Simulation summary

cubic Fe4N (space group P-43m)
functional: PET-OMat-S (machine-learned potential)
atomic volume: 10.9 A^3/atom
lab value: volume 10.89 Å³/atom (diffraction)